Simulation summary

compound; symmetry; case; functional; remark; result; lab value
CdSe; Fm-3m; (110) surface, 8.0 Å film; DFT-PBEsol; -; N(E) within ~0.2 eV of E_F 0.075 states/eV per atom; -
MnCdSSe; R3m; neutral S monovacancy, 32-atom simulation cell, with respect to the elemental phases; PET-OMat-S (machine-learned potential); -; formation energy E_f 2.34 eV; -
PtNiSi2; Pmc21; (010) surface, 5.9 Å film; DFT-PBE; -; N(E) within ~0.2 eV of E_F 0.634 states/eV per atom; -
Li2O; Fm-3m; neutral Li monovacancy, cell size N_atoms = 48; revPBE; -; "calculated largest energy gap near the Fermi level 5.290 eV; calculated electronic gap between occupied and empty levels 0.000 eV"; undoped Li2O (Fm-3m): band gap = 8.0 eV
PdNiPt4Si3; Pm; -; DFT-PBE; -; "N(E) within ~0.4 eV of E_F 0.234 states/eV per atom; energy of mixing ΔE_mix (reference states: Pt4Pd2Si3 and Pt4Ni2Si3, both in space group Amm2) -7.684 meV/atom"; -
ordered Hf0.5Zr0.5SeTe; P3m1; -; r2SCAN+D3(BJ); -; N(E) within ~0.4 eV of E_F 0.131 states/eV per atom; -
In4CuAu; I422; (100) face, 10.2 Å slab; DFT-PBEsol; -; surface energy σ 0.75 J/m²; -
Ga3Sn; Cm; (010) surface, 10.5 Å film; DFT-PBE; -; "average nearest-neighbour interatomic distance 2.591 angstrom; vertical distance between the film's topmost and bottommost nuclei 7.634 angstrom; minimum nearest-neighbour distance 2.532 angstrom"; -
ordered In0.5Al0.5GaO3; R3; -; HSE06@PBE; -; calculated bandgap energy 4.59 eV; -
TaSiC2; P3m1; (11-20) face, 8.0 Å slab; DFT-PBEsol; -; ionization potential (IP) 4.25 eV; -
ordered Sn0.5Si0.5O2; P-42_1m; (100) face, 4.5 Å slab; DFT-PBEsol; -; electron affinity (EA) 5.38 eV; -
FeLaGe3; I4mm; -; SevenNet-0 (machine-learned potential); -; atomic volume 19.1 A^3/atom; volume = 19.01 Å³/atom (295 K, diffraction)
Co3Al8; C2/m; -; DFT (LDA); -; atomic volume 12.8 A^3/atom; -
Mo2Ta3C5; Immm; -; DFT (r2SCAN); -; ΔE_f -0.40 eV per atom; -
Al2NiRu; P4/mmm; (110) face, 12.6 Å slab; DFT-PBEsol; -; work function 4.87 eV; -
WTaS3Te; P3m1; Cr on the W site, 1/4 substitution; DFT (LDA); doubtful: it includes the strain energy of another functional's geometry; substitutional energy 0.33 eV; -
Mo2Ta2HfC5; C2/m; -; MACE-MPA-0 (machine-learned potential); without LO-TO splitting; ω_max(Γ) 642 cm⁻¹; -
WMoTe4; Cm; sheet, 2 layers; GLLB-SC; -; calculated lowest direct band-gap energy E_dir 1.475 eV; -
Cd2SSe; P-4m2; Sb substituting for Se, 1 in 8; DFT (LDA); doubtful: it includes the strain energy of another functional's geometry; substitutional energy 2.25 eV; -
MnP-type NiSi; Pnma; Ge substituting for Si, 1 in 16; RPBE; doubtful: it includes the strain energy of another functional's geometry; substitutional energy 0.59 eV; -
Al5Cu3Ru2; P4/mmm; Sn on the Al site (next to 6 Al and 8 Ru), 1/20 substitution; DFT (LDA); doubtful; N(E) within ~0.4 eV of E_F 0.309 states/eV per atom; -
Pb3SeTe2; I4/mmm; (110) face, 12.7 Å slab; AM05; -; calculated lowest direct band-gap energy E_dir 1.099 eV; -
MoTi; Cmmm; (010) face, 6.9 Å slab; WC; doubtful: it includes the strain energy of another functional's geometry; surface energy σ 2.40 J/m²; -
alpha-SnS; Pnma; 2D form, 3 layers thick; rVV10; -; electron affinity (EA) 3.56 eV; SnS (Pnma): electron affinity = 3.65 eV (single crystal, 300 K, XPS and IPES)